Relaxed structures from a DFT study of interstitial W in GeSe2 (I-42d)

They can include metastable forms and reference structures, such as a clean host or a free molecule. Learned potentials proposed many of the starting structures, and made any amorphous part.

A periodic cell (Ge32Se64W, charge -3, net moment 1 μB), relaxed in r2SCAN+rVV10:
97
Lattice="0 -11.5864 -9.6418 -11.5864 0 -9.6418 11.5864 0 -9.6418" pbc="T T T"
Se -1.227 -11.009 -25.385
Ge -2.595 -8.708 -24.333
Ge 2.769 -8.869 -24.232
Se 1.405 -10.46 -22.87
Se -4.176 -9.997 -22.896
Se -1.383 -7.128 -22.873
Ge -2.823 -11.433 -21.696
Ge 2.851 -5.873 -21.666
Ge -2.814 -5.768 -21.648
Se -7.161 -10.168 -20.557
Se -1.289 -10.091 -20.463
Se -4.329 -7.152 -20.459
Se -1.492 -4.229 -20.389
Se 4.322 -10.097 -20.336
Se 1.397 -7.069 -20.252
Ge -5.689 -11.55 -19.327
Ge 0.09 -11.541 -19.189
Ge 5.859 -11.515 -19.195
Ge 0.008 -5.507 -19.074
Se -10.17 -10.04 -18.428
Se -1.568 -1.482 -18.429
Se -7.248 -7.208 -18.156
Se -4.324 -10.082 -18.058
Se 4.408 -7.247 -18.062
Se -4.371 -4.338 -18.094
Se 7.328 -10.075 -18.019
Se -1.378 -7.137 -18
Se 1.488 -10.077 -17.946
Se 1.273 -4.014 -17.746
Ge 11.36 -8.962 -17.003
Ge -5.767 -8.552 -16.908
Ge 0.069 -8.558 -16.785
Ge 5.892 -8.611 -16.788
Ge -5.74 -2.885 -16.842
Ge -0.349 -2.537 -16.58
Se 2.259 -0.773 -16.299
Se -7.173 -10.107 -15.799
Se -1.79 -4.341 -15.784
Se 4.383 -10.107 -15.73
Se -1.418 -10.03 -15.666
Se -10.305 -7.499 -15.736
Se -4.3 -7.124 -15.695
Se -7.205 -4.355 -15.681
Se 4.469 -4.233 -15.666
Se 1.551 -7.173 -15.558
Se 7.212 -7.184 -15.52
Se -4.405 -1.409 -15.549
Ge 3.201 -2.366 -14.809
W 0.325 -0.816 -14.745
Ge -2.915 -8.621 -14.486
Ge 3.033 -8.675 -14.411
Ge -8.657 -2.959 -14.441
Ge -3.023 -2.954 -14.394
Se 1.217 -3.091 -13.854
Se -4.374 -10.136 -13.385
Se 1.536 -10.198 -13.346
Se -1.461 -7.211 -13.271
Se -10.123 -4.443 -13.307
Se -7.204 -1.503 -13.266
Se -7.431 -7.481 -13.223
Se 7.303 -4.301 -13.211
Se 4.603 -1.323 -13.16
Se 4.384 -7.367 -13.071
Se -4.424 -4.329 -13.087
Se -1.453 -1.612 -13.029
Ge 2.7 -5.634 -12.448
Ge -2.925 -11.533 -12.121
Ge -8.645 -0.031 -12.086
Ge -2.873 -5.775 -12.032
Ge 3.038 -0.097 -11.923
Se -1.39 -10.132 -11.027
Se 4.306 -4.35 -11.009
Se -4.341 -7.269 -10.912
Se 1.572 -7.216 -10.871
Se -7.25 -4.418 -10.885
Se -1.315 -4.382 -10.932
Se -10.105 -1.486 -10.943
Se 7.201 -1.358 -10.881
Se -4.158 -1.348 -10.812
Se 1.582 -1.461 -10.62
Ge 0.075 -5.902 -9.692
Ge -5.767 -5.843 -9.678
Ge 5.712 -5.684 -9.743
Se -7.019 -1.651 -8.713
Se -4.22 -4.458 -8.543
Se 1.478 -4.388 -8.457
Se -1.464 -7.141 -8.432
Se -1.369 -1.424 -8.392
Se 4.421 -1.409 -8.38
Ge -5.621 -2.988 -7.339
Ge 0.054 -2.954 -7.249
Se -1.436 -4.362 -6.054
Se -4.266 -1.483 -6.118
Se 1.47 -1.521 -5.99
Ge -2.861 -2.91 -4.836
Se -1.469 -1.39 -3.677
Ge -0.007 -0.04 -0.132

A periodic cell (Ge16Se32W, charge -3, net moment 1 μB), relaxed in r2SCAN+rVV10 with forces of up to 0.13 eV/Å left:
49
Lattice="-11.5864 0 0 0 -11.5864 0 -5.7932 -5.7932 9.6418" pbc="T T T"
Ge -5.779 -5.904 0.085
Se -1.457 -7.36 1.022
Se -7.153 -1.335 0.972
Se -10.284 -10.318 1.091
Se -4.306 -4.343 1.099
Se -10.39 -4.368 1.314
Se -4.198 -10.209 1.397
Se -7.115 -7.367 1.388
Se -1.736 -1.322 1.417
Ge -5.854 -2.928 2.225
Ge -11.684 -8.788 2.293
Ge -11.715 -2.732 2.473
Ge -5.621 -8.743 2.582
Se -7.449 -4.368 3.073
Se -10.149 -7.349 3.389
Se -13.132 -4.336 3.528
Se -10.274 -12.954 3.647
Se -4.549 -13.145 3.68
Se -7.188 -10.179 3.694
Se -13.046 -10.094 3.699
Se -4.258 -7.261 3.77
Ge -8.366 -14.244 4.628
Ge -8.749 -8.713 4.737
Ge -3.039 -3.031 4.809
Ge -14.375 -8.645 5.148
Se -7.35 -7.101 5.746
Se -10.023 -4.173 5.702
Se -13.11 -13.029 5.771
Se -10.148 -10.214 5.91
Se -12.88 -7.047 6.017
Se -4.29 -4.498 6.076
Se -4.468 -10.36 6.567
Se -7.029 -12.888 6.812
Ge -8.787 -5.664 7
Ge -14.433 -11.959 7.402
Ge -8.758 -11.422 7.464
Ge -14.267 -5.737 7.587
Se -12.562 -15.588 8.24
Se -16.468 -7.376 8.22
Se -7.356 -15.92 8.35
Se -10.278 -13.08 8.341
Se -10.107 -7.093 8.356
Se -13.089 -10.335 8.511
Se -7.687 -9.463 8.47
Se -15.49 -13.573 8.731
W -5.389 -9.733 8.723
Ge -5.873 -12.209 8.871
Ge -11.457 -17.146 9.569
Ge -6.116 -5.89 9.623

A periodic cell (Ge16Se32W, charge -1, net moment 1 μB), relaxed in r2SCAN+rVV10 with forces of up to 0.12 eV/Å left:
49
Lattice="-11.5864 0 0 0 -11.5864 0 -5.7932 -5.7932 9.6418" pbc="T T T"
Ge -6.029 -0.195 0.011
Se -4.44 -4.184 0.914
Se -10.073 -10.166 1.021
Se -7.308 -7.323 1.06
Se -1.218 -7.18 1.141
Se -10.09 -4.251 1.216
Se -1.447 -1.44 1.192
Se -4.547 -10.425 1.254
Se -7.465 -1.432 1.387
Ge -5.919 -8.792 2.328
Ge -11.439 -8.704 2.284
Ge -11.713 -2.999 2.414
Ge -5.833 -2.873 2.405
Se -13.061 -10.078 3.347
Se -4.42 -7.27 3.37
Se -10.037 -7.147 3.382
Se -13.288 -4.309 3.495
Se -10.296 -13.127 3.648
Se -4.499 -13.106 3.748
Se -7.324 -10.089 3.722
Se -7.284 -4.31 3.654
Ge -2.896 -8.629 4.589
Ge -8.709 -8.489 4.804
Ge -8.75 -14.462 4.874
Ge -14.351 -14.293 5.096
Se -10.364 -9.922 5.691
Se -4.238 -10.19 5.76
Se -13.092 -7.191 5.817
Se -4.409 -4.416 5.873
Se -10.222 -4.411 5.97
Se -7.557 -12.82 6.08
Se -7.243 -7.188 6.083
Se -12.293 -12.178 6.705
Ge -14.616 -5.837 7.066
Ge -8.803 -5.832 7.223
Ge -14.358 -11.188 7.327
Ge -8.958 -11.735 7.777
W -11.068 -10.086 8.053
Se -15.759 -12.89 8.236
Se -13.041 -16.091 8.291
Se -7.157 -10.235 8.404
Se -15.973 -7.306 8.352
Se -7.333 -16.013 8.452
Se -10.124 -7.435 8.591
Se -13.36 -9.578 8.764
Se -9.627 -13.661 9.045
Ge -11.469 -12.267 9.22
Ge -17.187 -11.537 9.573
Ge -5.802 -5.855 9.582

A periodic cell (Ge32Se64W, charge -1, net moment 1 μB), relaxed in r2SCAN+rVV10:
97
Lattice="0 -11.5864 -9.6418 -11.5864 0 -9.6418 11.5864 0 -9.6418" pbc="T T T"
Se -1.481 -10.117 -25.416
Se 1.231 -10.011 -23.199
Se -4.237 -10.164 -22.99
Se -1.433 -7.168 -23.02
Ge -2.794 -11.181 -21.414
W 0.551 -10.097 -20.83
Se -1.381 -4.401 -20.565
Se -7.251 -10.185 -20.543
Se -4.321 -7.238 -20.509
Se 4.478 -10.269 -20.395
Se 1.498 -7.364 -20.426
Se -1.715 -9.581 -20.017
Ge -5.729 -5.776 -19.272
Ge -0.007 -5.829 -19.273
Ge 5.768 -5.835 -19.306
Ge -0.027 -0.085 -19.316
Se 1.481 -9.96 -18.386
Se -10.164 -10.181 -18.167
Se 1.457 -4.336 -18.169
Se -7.217 -7.231 -18.138
Se -1.445 -1.511 -18.084
Se -4.453 -10.214 -18.02
Se 7.35 -10.113 -18.03
Se 4.354 -7.232 -18.028
Se -4.238 -4.439 -18.016
Se -1.432 -7.09 -17.9
Ge 0.054 -8.691 -16.955
Ge -5.864 -8.703 -16.87
Ge 5.818 -8.713 -16.89
Ge -0.042 -3.006 -16.851
Ge 5.747 -2.906 -16.895
Ge -5.562 -2.93 -16.721
Se -10.146 -7.163 -15.912
Se -1.421 -10.163 -15.79
Se -7.362 -10.089 -15.669
Se 4.37 -10.143 -15.666
Se -4.357 -7.318 -15.669
Se 7.221 -7.224 -15.694
Se -7.199 -4.373 -15.718
Se 1.368 -1.485 -15.699
Se 1.431 -7.27 -15.63
Se -1.5 -4.34 -15.638
Se 4.311 -4.253 -15.588
Se -4.212 -1.532 -15.461
Ge -2.871 -8.773 -14.508
Ge 2.922 -8.689 -14.474
Ge 8.716 -8.643 -14.537
Ge -8.783 -8.543 -14.545
Ge -8.654 -2.95 -14.525
Ge 8.637 -2.925 -14.493
Ge 2.851 -2.787 -14.39
Ge -2.593 -2.763 -14.034
Se -4.308 -4.45 -13.39
Se -10.135 -4.408 -13.351
Se -4.339 -10.212 -13.319
Se 1.47 -10.16 -13.305
Se -7.249 -7.279 -13.285
Se 1.457 -4.367 -13.289
Se -7.247 -1.486 -13.299
Se -1.481 -7.343 -13.239
Se 4.344 -7.251 -13.231
Se 7.22 -4.353 -13.246
Se 4.06 -1.155 -13.195
Se -0.753 -0.617 -12.472
Ge -8.717 -5.855 -12.13
Ge -2.989 -5.869 -12.125
Ge 2.914 -5.764 -12.052
Ge 8.696 -5.807 -12.095
Ge 8.684 -0.064 -12.093
Ge 2.676 -0.126 -11.462
Se -1.44 -10.218 -10.91
Se 1.465 -7.228 -10.871
Se -7.333 -4.432 -10.854
Se -1.515 -4.416 -10.924
Se 4.41 -4.349 -10.856
Se -10.141 -1.487 -10.901
Se -4.229 -1.313 -10.909
Se -4.395 -7.302 -10.849
Se 7.303 -1.508 -10.838
Se 2.04 -2.055 -10.198
Ge 0.169 -0.691 -10.027
Ge -0.091 -5.859 -9.716
Ge -5.83 -0.046 -9.683
Ge 5.951 -0.05 -9.548
Se -1.519 -7.352 -8.571
Se -4.403 -4.315 -8.515
Se -7.28 -1.499 -8.506
Se -1.445 -1.491 -8.498
Se 1.32 -4.54 -8.345
Se 4.584 -1.484 -8.272
Ge -0.011 -8.709 -7.348
Ge -0.057 -2.955 -7.247
Se -4.367 -1.467 -6.071
Se 1.44 -1.527 -6.078
Se -1.512 -4.374 -6.045
Se -1.472 -1.489 -3.692
Ge 2.883 -0.042 -2.462

A periodic cell (Ge16Se32W, charge -1, net moment 1 μB), relaxed in r2SCAN+rVV10 with forces of up to 0.12 eV/Å left:
49
Lattice="-11.5864 0 0 0 -11.5864 0 -5.7932 -5.7932 9.6418" pbc="T T T"
Ge -11.514 -11.581 0.049
Ge -5.96 -5.9 0.085
Se -1.419 -7.141 1.109
Se -4.458 -10.248 1.195
Se -10.104 -10.089 1.233
Se -4.483 -4.442 1.233
Se -7.331 -1.457 1.165
Se -10.054 -4.407 1.34
Se -1.337 -1.409 1.324
Se -7.328 -7.288 1.409
Ge -5.749 -8.766 2.421
Ge -11.585 -8.632 2.351
Ge -5.926 -2.871 2.351
Ge -11.535 -2.959 2.463
Se -4.406 -13.053 3.523
Se -13.085 -10.029 3.5
Se -7.24 -10.181 3.603
Se -4.372 -7.215 3.629
Se -13.088 -4.356 3.588
Se -10.13 -13.136 3.72
Se -10.191 -7.232 3.667
Se -7.218 -4.381 3.687
Ge -8.656 -8.677 4.732
Ge -14.417 -8.573 4.795
Ge -2.968 -2.886 4.752
Ge -8.706 -3.006 4.922
Se -13.06 -13.049 5.918
Se -10.478 -10.57 5.947
Se -4.228 -10.148 5.861
Se -4.397 -4.361 5.92
Se -7.07 -7.303 6.068
Se -13.029 -7.163 6.115
Se -10.117 -4.515 6.129
Se -7.441 -13.136 6.264
W -8.571 -9.369 7.094
Ge -14.46 -11.599 7.161
Ge -8.564 -5.877 7.327
Ge -14.5 -5.633 7.252
Ge -9.077 -11.833 7.436
Se -6.47 -9.74 8.246
Se -15.898 -13.02 8.393
Se -9.641 -7.755 8.438
Se -15.883 -7.178 8.421
Se -13.104 -10.188 8.484
Se -7.223 -15.936 8.552
Se -13.304 -15.725 8.563
Se -10.455 -13.316 8.619
Ge -11.656 -5.807 9.316
Ge -17.281 -11.517 9.609

A periodic cell (Ge32Se64W, charge -1, net moment 1 μB), relaxed in r2SCAN+rVV10:
97
Lattice="0 -11.5864 -9.6418 -11.5864 0 -9.6418 11.5864 0 -9.6418" pbc="T T T"
Se -1.454 -10.071 -25.255
Ge -2.833 -8.618 -23.983
Se 1.183 -10.587 -23.027
Se -4.281 -10.124 -22.855
Se -1.44 -7.166 -22.724
W 3.082 -9.395 -21.883
Se 5.13 -9.754 -20.624
Se 1.959 -7.752 -20.598
Se -7.239 -10.171 -20.508
Se -4.459 -7.189 -20.533
Se -1.438 -10.25 -20.442
Se -1.825 -4.196 -20.271
Ge -0.007 -5.752 -19.719
Ge 11.526 -11.571 -19.286
Ge 5.854 -11.526 -19.231
Se -4.298 -10.148 -18.22
Se -1.381 -7.227 -18.22
Se 1.338 -4.316 -18.224
Se 1.455 -10.282 -18.105
Se -10.177 -10.141 -18.088
Se -7.227 -7.241 -18.083
Se -4.473 -4.256 -18.098
Se 4.476 -7.248 -17.99
Se -1.482 -1.39 -18.031
Se 7.332 -10.237 -17.865
Ge 0.035 -8.648 -17.054
Ge -5.716 -8.703 -16.992
Ge -11.574 -8.681 -16.854
Ge -0.016 -2.936 -16.947
Ge 5.76 -2.926 -16.868
Ge 5.887 -8.72 -16.769
Se -7.197 -10.15 -15.855
Se 1.51 -7.251 -15.81
Se -4.298 -7.248 -15.776
Se -1.526 -4.355 -15.767
Se -1.335 -10.083 -15.745
Se -10.099 -7.238 -15.685
Se 4.273 -4.371 -15.732
Se -7.341 -4.33 -15.661
Se 1.392 -1.495 -15.687
Se 4.372 -10.128 -15.607
Se -4.446 -1.478 -15.617
Se 7.251 -7.226 -15.53
Ge -8.569 -8.683 -14.608
Ge -2.801 -8.658 -14.586
Ge 2.865 -8.675 -14.494
Ge -2.943 -2.946 -14.511
Ge 2.843 -2.934 -14.494
Ge -8.772 -2.959 -14.363
Ge 8.593 -2.878 -14.417
Se -4.267 -10.103 -13.43
Se 1.428 -10.128 -13.281
Se -6.988 -7.325 -13.254
Se -1.415 -7.209 -13.311
Se -4.351 -4.399 -13.264
Se 1.383 -4.409 -13.339
Se 7.139 -4.361 -13.305
Se -1.482 -1.495 -13.33
Se 4.277 -7.244 -13.235
Se -7.312 -1.496 -13.209
Se -10.1 -4.494 -13.11
Se 4.173 -1.53 -13.147
Ge 2.851 -11.574 -12.051
Ge -2.916 -11.537 -12.092
Ge -2.847 -5.781 -12.07
Ge 2.822 -5.789 -12.062
Ge -2.879 -0.058 -12.06
Ge -8.497 -5.899 -12.019
Ge 8.605 -5.682 -11.987
Ge 2.564 -0.268 -11.911
Se -1.465 -10.109 -10.883
Se -1.417 -4.324 -10.858
Se -4.366 -1.5 -10.909
Se 7.244 -1.389 -10.859
Se -4.227 -7.238 -10.815
Se 1.415 -7.228 -10.803
Se 4.225 -4.324 -10.838
Se -10.18 -1.419 -10.839
Se -7.189 -4.391 -10.739
Se 1.239 -1.766 -10.668
Ge 5.717 -5.747 -9.671
Ge -5.781 -0.042 -9.687
Ge -5.684 -5.816 -9.592
Ge -0.041 -5.796 -9.607
Ge -0.067 -0.149 -9.56
Se -7.23 -1.484 -8.489
Se 4.28 -1.355 -8.481
Se -1.465 -7.253 -8.395
Se -4.3 -4.321 -8.392
Se 1.372 -4.411 -8.307
Se -1.545 -1.492 -8.283
Ge 5.664 -2.854 -7.228
Ge -0.083 -2.955 -7.131
Se -4.453 -1.45 -5.987
Se -1.52 -4.363 -5.902
Se 1.383 -1.523 -5.936
Se -1.505 -1.442 -3.626

A periodic cell (Ge16Se32W, charge -4, net moment 2 μB), relaxed in r2SCAN+rVV10 with forces of up to 0.10 eV/Å left:
49
Lattice="-11.5864 0 0 0 -11.5864 0 -5.7932 -5.7932 9.6418" pbc="T T T"
Se -7.296 -7.468 1.049
Se -4.551 -4.338 0.988
Se -1.411 -1.289 1.002
Se -4.588 -10.555 1.102
Se -1.11 -7.099 1.246
Se -10.065 -4.169 1.166
Se -9.964 -10.165 1.264
Se -7.523 -1.471 1.465
Ge -5.934 -8.954 2.332
Ge -11.719 -2.874 2.294
Ge -11.342 -8.625 2.408
Ge -5.896 -2.951 2.426
Se -13.11 -10.029 3.234
Se -4.489 -7.354 3.346
Se -13.297 -4.203 3.353
Se -9.953 -7.062 3.502
Se -10.298 -13.062 3.597
Se -4.551 -13.14 3.735
Se -7.35 -4.33 3.721
Se -7.351 -10.056 3.841
Ge -2.942 -8.673 4.57
Ge -8.856 -14.471 4.896
Ge -14.372 -14.311 5.047
Ge -8.696 -8.401 5.036
Se -10.481 -9.847 5.622
Se -4.332 -4.577 5.632
Se -4.244 -10.268 5.724
Se -13.079 -7.284 5.778
Se -7.596 -12.822 6.037
Se -10.193 -4.345 6.092
Se -7.318 -7.063 6.316
Se -12.289 -12.224 6.625
Ge -14.564 -5.869 7.006
Ge -14.33 -11.276 7.295
Ge -8.976 -11.756 7.776
Ge -8.746 -5.549 7.783
W -11.107 -10.227 8.032
Se -6.75 -15.58 8.201
Se -15.81 -12.953 8.197
Se -10.608 -7.675 8.186
Se -13.067 -16.144 8.298
Se -7.161 -10.255 8.426
Se -15.902 -7.219 8.418
Se -13.464 -9.643 8.703
Se -9.512 -13.676 9.149
Ge -11.382 -12.299 9.386
Ge -17.277 -17.176 9.513
Ge -17.141 -11.516 9.556
Ge -11.88 -6.222 9.563

A periodic cell (Ge16Se32W, charge +3, net moment 3 μB), relaxed in HSE06:
49
Lattice="-11.5864 0 0 0 -11.5864 0 -5.7932 -5.7932 9.6418" pbc="T T T"
Ge -5.967 -11.378 0.163
Ge -11.411 -6.007 0.17
Se -4.184 -4.244 0.942
Se -1.607 -1.553 0.96
Se -10.131 -4.299 1.128
Se -7.243 -1.497 1.13
Se -10.241 -10.226 1.318
Se -7.142 -7.164 1.284
Se -4.407 -10.151 1.402
Se -1.381 -7.249 1.402
Ge -11.693 -2.989 2.301
Ge -5.674 -2.811 2.289
Ge -11.575 -8.742 2.592
Ge -5.794 -8.625 2.561
Se -10.223 -13.053 3.38
Se -7.148 -4.327 3.365
Se -4.287 -13.016 3.576
Se -13.107 -4.373 3.561
Se -12.994 -10.138 3.822
Se -7.252 -10.082 3.766
Se -10.121 -7.262 3.784
Se -4.358 -7.239 3.787
Ge -8.672 -2.891 4.48
Ge -2.896 -2.901 4.808
Ge -14.497 -8.7 4.964
Ge -8.683 -8.674 4.98
Se -7.283 -13.024 5.715
Se -10.066 -4.317 5.732
Se -13.025 -13.067 5.998
Se -4.353 -4.318 6
Se -4.332 -10.203 6.105
Se -13.081 -7.226 6.139
Se -9.973 -9.916 6.646
Se -7.382 -7.46 6.652
Ge -8.683 -11.894 7.197
Ge -14.473 -11.684 7.245
Ge -8.684 -5.487 7.2
Ge -14.504 -5.704 7.255
Se -6.985 -10.55 8.234
Se -10.387 -6.833 8.222
Se -13.012 -10.239 8.432
Se -13.108 -15.796 8.474
Se -7.266 -15.737 8.479
Se -15.841 -13.176 8.498
Se -10.107 -13.223 8.482
Se -15.955 -7.126 8.473
W -8.684 -8.691 8.668
Ge -5.871 -17.295 9.59
Ge -11.52 -11.659 9.562

A periodic cell (Ge16Se32W, charge +2, net moment 2 μB), relaxed in HSE06:
49
Lattice="-11.5864 0 0 0 -11.5864 0 -5.7932 -5.7932 9.6418" pbc="T T T"
Ge -5.944 -11.392 0.148
Ge -11.42 -5.996 0.155
Se -4.147 -4.215 0.932
Se -1.65 -1.576 0.944
Se -10.169 -4.294 1.163
Se -7.208 -1.485 1.177
Se -10.222 -10.187 1.288
Se -7.168 -7.195 1.253
Se -4.392 -10.135 1.367
Se -1.383 -7.248 1.376
Ge -11.727 -2.957 2.314
Ge -5.644 -2.832 2.308
Ge -5.811 -8.64 2.526
Ge -11.56 -8.725 2.569
Se -10.225 -13.052 3.402
Se -7.144 -4.333 3.383
Se -4.284 -13.016 3.604
Se -13.107 -4.375 3.577
Se -7.258 -10.104 3.699
Se -12.993 -10.14 3.771
Se -10.124 -7.258 3.758
Se -4.378 -7.249 3.756
Ge -8.673 -2.897 4.499
Ge -14.476 -2.9 4.821
Ge -14.496 -8.702 4.912
Ge -8.672 -8.685 4.962
Se -7.298 -13.02 5.726
Se -10.062 -4.328 5.745
Se -13.034 -13.063 6.02
Se -4.347 -4.314 6.013
Se -4.319 -10.197 6.075
Se -13.102 -7.223 6.1
Se -9.945 -9.888 6.69
Se -7.404 -7.494 6.705
Ge -8.686 -11.868 7.219
Ge -8.685 -5.521 7.216
Ge -14.471 -11.659 7.256
Ge -14.507 -5.716 7.262
Se -6.954 -10.532 8.218
Se -10.418 -6.867 8.203
Se -13.032 -10.216 8.446
Se -13.105 -15.813 8.473
Se -7.254 -15.775 8.482
Se -15.831 -13.164 8.496
Se -10.122 -13.185 8.495
Se -15.928 -7.143 8.486
W -8.68 -8.696 8.694
Ge -5.863 -17.329 9.625
Ge -11.527 -11.617 9.606

A periodic cell (Ge16Se32W, charge +1, net moment 1 μB), relaxed in HSE06 with forces of up to 0.10 eV/Å left:
49
Lattice="-11.5864 0 0 0 -11.5864 0 -5.7932 -5.7932 9.6418" pbc="T T T"
Ge -0.107 -11.526 0.033
Ge -5.881 -11.371 0.139
Ge -11.473 -5.97 0.123
Se -4.127 -4.232 0.885
Se -1.737 -1.562 0.931
Se -10.219 -4.28 1.149
Se -7.14 -7.214 1.235
Se -7.174 -1.46 1.165
Se -10.239 -10.166 1.32
Se -4.358 -10.134 1.42
Se -1.407 -7.246 1.369
Ge -11.753 -2.902 2.299
Ge -5.641 -2.876 2.257
Ge -5.799 -8.642 2.543
Ge -11.571 -8.689 2.584
Se -7.156 -4.392 3.286
Se -10.192 -13.066 3.419
Se -4.294 -13.071 3.588
Se -13.081 -4.377 3.586
Se -7.273 -10.083 3.704
Se -12.993 -10.11 3.803
Se -10.127 -7.227 3.759
Se -4.397 -7.231 3.794
Ge -8.624 -2.934 4.462
Ge -14.48 -2.933 4.817
Ge -14.51 -8.685 4.943
Ge -8.677 -8.655 4.992
Se -7.229 -13.09 5.669
Se -10.026 -4.331 5.734
Se -13.06 -13.057 5.998
Se -4.347 -4.327 6.039
Se -4.335 -10.196 6.088
Se -13.113 -7.232 6.158
Se -9.91 -9.845 6.747
Se -7.368 -7.47 6.715
Ge -8.653 -11.91 7.155
Ge -8.682 -5.525 7.236
Ge -14.487 -11.668 7.263
Ge -14.507 -5.706 7.316
Se -6.996 -10.476 8.231
Se -10.427 -6.882 8.183
Se -10.176 -13.247 8.38
Se -13.12 -15.789 8.527
Se -7.254 -15.761 8.489
Se -15.84 -13.161 8.518
Se -13.032 -10.245 8.454
Se -15.937 -7.125 8.536
W -8.644 -8.683 8.676
Ge -11.49 -11.665 9.556

A periodic cell (Ge16Se32W), relaxed in HSE06 with forces of up to 0.15 eV/Å left:
49
Lattice="-11.5864 0 0 0 -11.5864 0 -5.7932 -5.7932 9.6418" pbc="T T T"
Ge -0.142 -11.48 0.01
Ge -5.843 -11.422 0.119
Ge -11.526 -5.972 0.098
Se -4.029 -4.271 0.887
Se -1.764 -1.56 0.905
Se -10.227 -4.311 1.144
Se -7.127 -7.223 1.244
Se -7.151 -1.491 1.161
Se -10.241 -10.135 1.298
Se -4.354 -10.143 1.419
Se -1.419 -7.251 1.403
Ge -11.755 -2.894 2.254
Ge -5.625 -2.937 2.254
Ge -5.797 -8.661 2.546
Ge -11.558 -8.676 2.596
Se -10.194 -13.035 3.339
Se -7.213 -4.399 3.309
Se -4.326 -13.073 3.609
Se -13.087 -4.341 3.572
Se -7.276 -10.09 3.71
Se -12.967 -10.1 3.833
Se -10.115 -7.226 3.788
Se -4.401 -7.25 3.811
Ge -8.661 -2.904 4.439
Ge -2.897 -2.909 4.815
Ge -14.497 -8.686 4.966
Ge -8.67 -8.666 5.031
Se -7.242 -13.075 5.631
Se -10.091 -4.219 5.735
Se -13.049 -13.065 6.015
Se -4.329 -4.331 6.033
Se -4.322 -10.198 6.107
Se -13.089 -7.225 6.16
Se -9.934 -9.882 6.745
Se -7.4 -7.492 6.773
Ge -8.64 -11.926 7.176
Ge -8.72 -5.472 7.197
Ge -14.475 -11.675 7.284
Ge -14.498 -5.708 7.32
Se -6.973 -10.436 8.178
Se -10.389 -6.944 8.183
Se -7.231 -15.7 8.428
Se -10.201 -13.27 8.367
Se -13.108 -15.811 8.546
Se -15.822 -13.164 8.547
Se -13.02 -10.256 8.473
Se -15.95 -7.095 8.545
W -8.675 -8.704 8.689
Ge -11.453 -11.666 9.58

A periodic cell (Ge16Se32W, charge -2), relaxed in HSE06 with forces of up to 0.18 eV/Å left:
49
Lattice="-11.5864 0 0 0 -11.5864 0 -5.7932 -5.7932 9.6418" pbc="T T T"
Ge -11.21 -11.489 0.045
Ge -5.777 -5.854 0.067
Se -10.1 -4.338 1.014
Se -1.271 -1.312 1.04
Se -7.28 -1.495 1.094
Se -4.372 -4.364 1.228
Se -4.446 -10.201 1.255
Se -9.856 -10.053 1.294
Se -7.199 -7.259 1.335
Se -1.214 -7.252 1.286
Ge -11.644 -2.96 2.238
Ge -5.796 -2.829 2.365
Ge -11.411 -8.726 2.487
Ge -5.782 -8.75 2.508
Se -10.183 -13.053 3.37
Se -7.402 -4.278 3.377
Se -4.353 -13.044 3.544
Se -12.932 -10.203 3.496
Se -13.108 -4.251 3.486
Se -7.217 -10.227 3.65
Se -4.193 -7.353 3.596
Se -9.987 -7.32 3.765
Ge -8.821 -2.88 4.654
Ge -14.314 -8.788 4.811
Ge -14.54 -14.531 5.039
Ge -8.585 -8.803 4.968
Se -10.389 -4.243 5.739
Se -12.881 -12.845 5.755
Se -7.35 -13.133 5.948
Se -4.202 -10.223 5.979
Se -5.442 -4.551 6.016
Se -10.125 -10.22 6.099
Se -12.848 -7.514 6.075
Se -6.803 -7.951 6.239
Ge -14.463 -5.75 6.736
Ge -14.313 -11.661 7.127
Ge -8.978 -5.422 7.199
Ge -8.741 -11.742 7.258
W -6.509 -5.839 7.472
Se -15.94 -7.255 8.207
Se -13.093 -15.972 8.3
Se -15.817 -13.133 8.265
Se -10.248 -7.081 8.301
Se -10.151 -13.135 8.542
Se -7.223 -10.381 8.456
Se -13.026 -10.243 8.509
Se -7.831 -15.686 8.744
Ge -11.707 -17.332 9.575
Ge -17.221 -11.723 9.555

A periodic cell (Ge16Se32W, charge -3, net moment 1 μB), relaxed in HSE06:
49
Lattice="-11.5864 0 0 0 -11.5864 0 -5.7932 -5.7932 9.6418" pbc="T T T"
Se -4.526 -4.32 0.922
Se -1.407 -1.286 0.986
Se -4.606 -10.54 1.116
Se -7.306 -7.443 1.068
Se -10.117 -4.207 1.148
Se -9.962 -10.164 1.255
Se -1.164 -7.159 1.251
Se -7.496 -1.496 1.416
Ge -5.942 -8.939 2.315
Ge -11.721 -2.861 2.275
Ge -11.366 -8.66 2.397
Ge -5.876 -2.949 2.384
Se -13.027 -10.075 3.346
Se -4.442 -7.412 3.327
Se -13.307 -4.179 3.328
Se -10.051 -7.08 3.546
Se -10.28 -13.079 3.568
Se -4.549 -13.146 3.698
Se -7.325 -4.294 3.699
Se -7.363 -10.017 3.838
Ge -2.925 -8.715 4.593
Ge -8.831 -14.441 4.882
Ge -14.361 -14.278 5.007
Ge -8.685 -8.35 5.011
Se -4.299 -4.527 5.634
Se -10.295 -9.961 5.722
Se -4.243 -10.285 5.76
Se -13.095 -7.285 5.771
Se -10.143 -4.356 6.045
Se -7.637 -12.779 6.071
Se -7.307 -7.048 6.302
Se -12.289 -12.192 6.675
Ge -14.558 -5.855 6.99
Ge -14.357 -11.287 7.331
Ge -9 -11.757 7.819
Ge -8.732 -5.534 7.754
W -11.167 -10.175 8.031
Se -6.754 -15.602 8.187
Se -15.823 -12.941 8.235
Se -10.606 -7.681 8.17
Se -13.026 -16.17 8.273
Se -15.899 -7.178 8.404
Se -7.21 -10.264 8.466
Se -13.453 -9.653 8.753
Se -9.572 -13.669 9.145
Ge -11.424 -12.285 9.368
Ge -17.278 -17.177 9.522
Ge -17.205 -11.554 9.58
Ge -11.863 -6.213 9.551
